DFT results

crystal, space group, system, measured, functional, remark, result
Tl2PdHgF6, C2/m, -, -, r²SCAN, doubtful: two programs disagree under PBEsol, cell length b 6.082 Å; cell length c 4.922 Å
HgSr2O2Cl2, No. 12, +0.5% isotropic strain within the (001) plane, -, r²SCAN, -, cell length b 3.993 Å; cell length c 7.623 Å; crystal density 5.113 g/cm^3; mean distance to the closest neighbouring atom 2.436 Å
SiTe2, No. 72, -, -, HSE06+D3, doubtful: two programs disagree under rVV10, cell length b 10.04 Å
SbF3, No. 40, under an applied pressure of 2 GPa, "SbF3 (Ama2): a = 7.26, b = 7.46, c = 4.95 Å (single crystal, single-crystal diffraction, on the paper's own axes); SbF3 (orthorhombic, Ama2) at ambient pressure: density 4.379 g/cm³ (294 K)", HSE06+D3, -, cell length b 7.188 Å; cell length c 4.773 Å; crystal density 4.910 g/cm^3; mean distance to the closest neighbouring atom 1.982 Å; shortest F–neighbor distance in the first coordination shell 1.980 Å; distance from F to its farthest first-shell neighbor 1.990 Å
AgI, Cmme, -, -, rVV10, doubtful, cell length b 6.656 Å
CdMg2O3, No. 71, -, -, r²SCAN, doubtful, cell length b 4.069 Å; cell length c 11.95 Å; average first-shell bond length around the Mg site 1.922 Å
Zn2TeSe, No. 8, -, -, GGA-PBEsol, -, cell length b 4.137 Å; cell length c 10.72 Å; crystal density 4.696 g/cm^3; mean distance to the closest neighbouring atom 2.481 Å; β (conventional cell) 134.3 deg; shortest Se–neighbor distance in the first coordination shell 2.410 Å
ClF, No. 14, -, -, r²SCAN+D3(BJ), -, cell length b 3.780 Å; crystal density 2.455 g/cm^3; mean distance to the closest neighbouring atom 1.662 Å; β (conventional cell) 104.8 deg
LiS, P-1, -, -, HSE, doubtful: two programs disagree under PBEsol, cell length b 4.271 Å
TeS2, C2, -, -, r²SCAN+D3(BJ), doubtful: two programs disagree under rVV10, cell length b 4.192 Å; average distance from Te to its 2 nearest neighbors 2.460 Å
SbNS2F6, No. 12, -, "a = 9.74, b = 6.644, c = 5.334 Å (single crystal, 183.2 K, single-crystal X-ray diffraction, on the paper's own axes)", r²SCAN+D3(BJ), doubtful, cell length b 6.483 Å
CaV2O6, C2/m, -1% uniaxial strain along [001], "CaV2O6 (C2/m): a = 10.063, b = 3.674, c = 7.04 Å (powder, synchrotron X-ray diffraction, on the paper's own axes)", r²SCAN, -, cell length b 3.644 Å; cell length c 7.062 Å; mean distance to the closest neighbouring atom 1.773 Å; shortest O–neighbor distance in the first coordination shell 1.621 Å; distance from O to its farthest first-shell neighbor 1.979 Å